Sr7Ca3 (space group #12) | vdW-DF-C09 (remark: doubtful: it includes the strain energy of another functional's geometry) | heat of formation 0.1 eV/atom
VNiGa(11-20) (space group #194), 8.2 Å thick | HSE03 (remark: doubtful: it includes the strain energy of another functional's geometry) | surface energy 1.9 J/m^2
Sr3MgIn2(110) (space group #123), 11.5 Å thick | hybrid DFT (HSE06) | work function φ 2.8 eV
TaNb8(100) (space group #139), 19.6 Å thick | DFT (r2SCAN) | surface energy 2.4 J/m^2
ZnInGa (space group #2) | SevenNet-l3i5 (machine-learned potential) | volume 21 Å³ per atom
wurtzite ZnS, C-on-Zn substitution (CZn), 1 in every 24 substituted | r2SCAN+D3(BJ) | substitutional energy 6.7 eV
Zr4CoPt (space group P4/mcc), (110) surface, 9.1 Å film | hybrid DFT (HSE06) | DOS near E_F (about ±0.2 eV) 0.745 states/eV per atom
RbTl3I4 (space group #65) | DFT (PBEsol) | calculated largest eigenvalue gap in the neighborhood of the Fermi level 2.125 eV | calculated electronic gap between occupied and empty levels 2.125 eV
AgMnO4(010) (space group #14), 4.2 Å thick | HSE12s | ionisation energy 7.8 eV
Co3NiCu3(100) (space group #107), 3.7 Å thick | DFT (r2SCAN) | work function φ 4.2 eV
NaAlAsO4F (space group C2/c), neutral F vacancy, 32-atom cell, from the pure elements | hybrid DFT (HSE06) (remark: doubtful: it includes the strain energy of another functional's geometry) | formation enthalpy 6.8 eV
ZnMn2SnO6 (space group R3), neutral Mn vacancy (site 1 of 2), 40-atom cell | DFT (r2SCAN) | total magnetic moment per cell 25 μB | largest on-site spin moment 3.930 μB
La4Ti3O12 (space group R-3), Bi substituting for Ti (site 2 of 2), 1 in 6 | DFT (r2SCAN) | calculated largest eigenvalue gap in the neighborhood of the Fermi level 1.517 eV | calculated electronic gap between occupied and empty levels 0.485 eV [expt.: undoped La4Ti3O12 (R-3): band gap = 3.9 eV (powder, diffuse reflectance)]
ZrTiSb2 (space group P21), (100) surface, 11.0 Å film | DFT-LDA (remark: doubtful: it includes the strain energy of another functional's geometry) | surface energy 1.4 J/m^2
Co2Ni7PtPd2 (space group #107) | DFT (r2SCAN) | mass density 10.96 g/cm³ | ⟨d_NN⟩ 2.514 Å | unit-cell parameter a 3.633 Å | unit-cell edge length c 21.50 Å | mean nearest-neighbour (NN) distance of platinum for a coordination number of 12 2.568 Å | mean nearest-neighbour (NN) distance of nickel for a coordination number of 12 2.549 Å
FeCo2Pt, thin (100)-oriented layer, about 7 Å thick, with copper in place of the outermost iron | DFT (PBEsol) | net magnetic moment μ 1.3 Bohr magnetons per atom